DFT results

Q: What does DFT (r2SCAN) give for HfNb3O8 (Pmmm, No. 47) (-1% uniaxial strain along [100])?
A: The calculated E_gap is 0.00 eV.

Experiment gives ScVO4 (I41/amd) an optical gap of 3.49 eV (77 K, lowest band of the luminescence excitation spectrum).
Q: What does DFT-PBEsol give for scheelite scandium vanadate?
A: The calculated E_gap is 2.35 eV.

Task: estimate the LDA+SOC result for Sb4TeSe3Cl4 (P3m1, No. 156).
Answer: calculated E_gap 0.79 eV

Task: estimate the WC result for Sc6Sb4SeS (C2, No. 5).
Answer: calculated E_gap 0.00 eV

Task: estimate the HSE12 result for Au3PS4 (I-42m, No. 121).
Answer: calculated E_gap 1.08 eV

Q: What does vdW-DF2 give for Al4ZrHf (F-43m, No. 216)?
A: The calculated E_gap is 0.00 eV.

Experiment gives unstrained KNiF3 (cubic perovskite, Pm-3m) a band gap of 6.2 eV (approximate value).
Task: estimate the TPSS result for perovskite potassium nickel trifluoride (Pm-3m, No. 221) (+0.75% biaxial strain in the (001) plane).
Answer: calculated E_gap 2.08 eV

When unstrained SnO (P4/nmm) is measured, the band gap is 0.7 eV.
Task: estimate the rev-vdW-DF2 result for SnO (I4/m) (+2.4% biaxial strain in the (100) plane, other dimensions held).
Answer: calculated E_gap 1.35 eV

Task: estimate the rev-vdW-DF2 result for V3Se4Te2 (P3m1) (spins alternating (11-20) planes).
Answer: calculated E_gap 0.00 eV

Task: estimate the SCAN result for Al2NP (R3m, No. 160) (at 6 GPa).
Answer: calculated E_gap 0.00 eV

Q: What does hybrid DFT (HSE06) give for TaSrH7 (P21/m, No. 11)?
A: The calculated E_gap is 2.60 eV.

Task: estimate the hybrid DFT (HSE06) result for ZnSr4 (I4/mmm, No. 139).
Answer: calculated E_gap 0.00 eV

Task: estimate the WC result for InSbS2 (P4/mmm, No. 123).
Answer: calculated E_gap 0.00 eV

Q: What does HSE12 give for Al2CuPS2 (I-4m2, No. 119)?
A: The calculated E_gap is 2.67 eV.

Q: What does hybrid DFT (HSE06) give for MoHf4CN4 (I4mm, No. 107)?
A: The calculated E_gap is 0.00 eV.

Task: estimate the GW (G₀W₀@PBE) result for AuAgCaSiTe3Se (P1, No. 1).
Answer: calculated E_gap 1.86 eV

Task: estimate the LAK result for AuSbS2 (Pnma, No. 62).
Answer: calculated E_gap 1.18 eV

Task: estimate the hybrid DFT (HSE06) result for InAl5P2As4 (P3m1) (at 2 GPa).
Answer: calculated E_gap 1.27 eV

Task: estimate the DFT-PBEsol result for ZnSr2BaSb2O (I4mm, No. 107).
Answer: calculated E_gap 0.00 eV

Task: estimate the HSE06+D3 result for C26H16Se2 (P21/c).
Answer: calculated E_gap 2.88 eV

Task: estimate the DSH+SOC result for C4H4Cl2HgN2O (P21/c, No. 14) (at 4.5 GPa).
Answer: calculated E_gap 4.83 eV

Measurements on unstrained SrCuO2 (phase not stated) find an optical gap of 1.8 eV.
Task: estimate the HISS result for infinite-layer SrCuO2 (P4/mmm) (+0.75% uniaxial strain along [001]).
Answer: calculated E_gap 0.00 eV

Q: What does DFT (LDA) give for FeMnLa2O6 (R-3, No. 148)?
A: The calculated E_gap is 0.00 eV.

Q: What does HSE06+D3(BJ) give for C6H10N22O4 (P-1, No. 2) (at 3 GPa)?
A: The calculated E_gap is 3.81 eV.